First-principles data

formula & space group & system & theory & remark & result & measured \\
\hline
WH (tungsten monohydride) & P6₃/mmc, No. 194 & -1.5% (0001) biaxial strain & DFT (LDA) & without LO-TO splitting & maximum zone-center phonon frequency (no LO-TO splitting) 1095 1/cm & - \\
MgCdPd3Si & R3m & +1.6% uniaxial strain along [1-100], other dimensions held & DFT (PBEsol) & - & electronic density of states near the Fermi level (within about 0.2 eV) 0.216 states/eV per atom; strain energy E_s 2.688 meV per atom; uniaxial tensile stress (negative in compression) 3.288 GPa & - \\
BaSbO₃ & R3̄, No. 148 & under biaxial strain of -2.25% in the (112̄0) plane, other dimensions fixed & SevenNet-0 (machine-learned potential) & - & strain energy E_s 14.63 meV per atom; mean in-plane stress σ_∥ (positive = tensile) -6.895 GPa & - \\
Pb₅Se₃Te₂ & Immm, No. 71 & P = 4 GPa & DFT (LDA) & - & lowest Γ-point phonon frequency excluding acoustic modes (imaginary reported as negative) 20.34 1/cm & - \\
Ni5Al3 & Cmmm & +2% biaxial strain in the (010) plane & DFT (r2SCAN) & without LO-TO splitting & maximum zone-center phonon frequency (no LO-TO splitting) 388 1/cm & - \\
AlB₂N₃ & P3m1, No. 156 & +1% (112̄0) biaxial strain & G0W0+BSE & - & index of refraction n at a wavelength of 589 nm accounting for electron-hole attraction 2.205 & - \\
α-Ga2O3 & R-3c & -1.2% biaxial strain in the (10-10) plane & GFN1-xTB (tight binding) & - & cell volume per atom 10 Å³/atom & unstrained Ga2O3 (C2/m): volume = 10.44 Å³/atom (273 K, diffraction) \\
Ba3Ta2O8 & R-3m & - & PET-OMAD-S (machine-learned potential) & - & cell volume per atom 17 Å³/atom & - \\
Ag₄ZrTe₃S & Cm, No. 8 & - & DFT (PBEsol) & - & electron effective mass 0.41 m_0 & - \\
Sr₂Cu₂SSeF₂ & P4mm, No. 99 & - & EV93 & doubtful & orientationally averaged effective hole mass (harmonic average) 0.979 m_0 & - \\
CaSnWO₆ & P312, No. 149 & - & MACE-MPA-0 (machine-learned potential) & - & VRH shear modulus G 47.83 GPa; Young's modulus E in the Hill approximation 123.8 GPa; C11 225.4 GPa; C12 107.8 GPa; C13 54.75 GPa; C33 107.2 GPa & - \\
CaMgVI6 & P312 & - & rVV10 & - & formation energy from the elements -1.4 eV per atom & - \\
CdSnAs₂ (cadmium tin diarsenide) & P4̄m2, No. 115 & - & PET-OMAD-S (machine-learned potential) & - & C44 31.95 GPa; ν (Hill average) 0.316; polycrystalline P-wave velocity 3.833 km s⁻¹; v_t (polycrystal) 1.988 km s⁻¹; Debye temperature from elastic constants 218.2 K & CdSnAs2 (I-42d): transverse speed of sound = 2.06 km/s; CdSnAs2 (chalcopyrite, I-42d): Debye temperature = 234 K (calorimetric, 0 K value, low-temperature specific heat) \\
La4Au3Zn & P4/mmm & at 8 GPa & DFT (PBEsol) & - & cell volume per atom 23 Å³/atom & - \\
TaWGeSi₃ & P4mm, No. 99 & - & hybrid DFT (HSE06) & - & cell volume per atom 14 Å³/atom & - \\
BeZnI₂Br₂ & C2, No. 5 & - & r²SCAN+D3(BJ) & - & Γ-point frequency of the computational cell's topmost phonon branch 481.6 1/cm; mixing enthalpy with respect to I222 BeZnI₄ and I222 BeZnBr₄ 3.451 meV per atom & - \\